Simulation summary

formula	symmetry	case	functional	remark	result	experiment
TiW	#65	+3% uniaxial strain parallel to [010]	r²SCAN	-	lowest optical phonon frequency at Γ (imaginary shown as negative) 146.1 cm^-1	-
C15 TaV₂	#227	-1% uniaxial strain parallel to [001]	GGA-PBEsol	-	volume 15 Å³ per atom	unstrained TaV2 (Fd-3m): volume = 15.29 Å³/atom (diffraction)
TiGe	F-43m	-	PET-OMAD-S (machine-learned potential)	doubtful: the cell is unstable against strain in DFT	C11 53.91 GPa; C12 67.11 GPa; C44 -15.48 GPa	-
TaNbCo₄	#187	-	r²SCAN	doubtful	net magnetization 0.8 μB per atom	-
rock-salt SiC	#225	-	r²SCAN	-	volume 8 Å³ per atom	SiC (R3m): volume = 10.35 Å³/atom (diffraction)
TiVP₂S₆	-	two-dimensional structure	GGA-PBE	doubtful	net magnetization 0.1 μB per atom	-
NbRu2Al	Fm-3m	-	GGA-PBEsol	-	volume 14 Å³ per atom	volume = 14.43 Å³/atom (diffraction)
ZrTi₃NbN₅	#107	ε_biax = -1.2% in the (001) plane	CHGNet 0.3.0 (machine-learned potential)	-	volume 10 Å³ per atom	-
YScSi₂O₇	#5	ε_biax = +3.6% in the (001) plane	r2SCAN+D3(BJ)-ATM	-	directional harmonic mean hole mass ⟨1/m_h*⟩⁻¹ 2.127 m_0	-
anatase-type SnO₂	-	-	r²SCAN	-	m_e* 0.24 m_0	SnO2 (P42/mnm): electron mass = 0.3 m_e (density-of-states)
Mo₄Se₅S₃	#8	-0.5% uniaxial strain parallel to [010]	r2SCAN+D3(BJ)	-	maximum distance from Mo to its first-shell neighbors 2.531 Å; mean transverse strain ε_trans 0.127 %	-
ZrS₃	#11	ε_biax = -1% in the (001) plane	MACE-MPA-0+D3(BJ) (machine-learned potential)	-	volume 20 Å³ per atom	-
Y₃ScIn₄Ga₄N₁₂	#156	-	GGA-PBEsol	-	compression modulus 184 GPa	-
RuCo₂Cu	#12	+2.4% uniaxial strain parallel to [010]	GGA-PBEsol	not the ground state	D(E) averaged from about 0.2 eV below to about 0.2 eV above E_F 1.489 states/eV per atom; avg. Fermi velocity v_F 2.108 10⁵ m/s; spin polarization near E_F -9.75 %; largest on-site spin moment 1.125 μB; energy difference ΔE with respect to the unstrained lattice 4.444 meV atom⁻¹; uniaxial stress (tension positive) 5.143 GPa	-
WMoSeTe₃	#156	at 1 GPa	rev-vdW-DF2	-	volumetric strain -2.352 %	-
Cd₃ZnS₃Se	#6	-	PET-MAD-S 1.6 (machine-learned potential)	without LO-TO splitting	top zone-centre optical mode 304 cm^-1	-